CaCe(CO3)2F (C2/c): theory against experiment

Density: calculated: r2SCAN+U 3.98 g/cm³ | lab: 3.9 g/cm³ (synchysite-(Ce), measured specific gravity, natural mineral); 3.99 g/cm³ (synchysite-(Ce), calculated from X-ray cell)
Volume: calculated: r2SCAN+U 12.12 Å³/atom | lab: 12.14 Å³/atom (diffraction)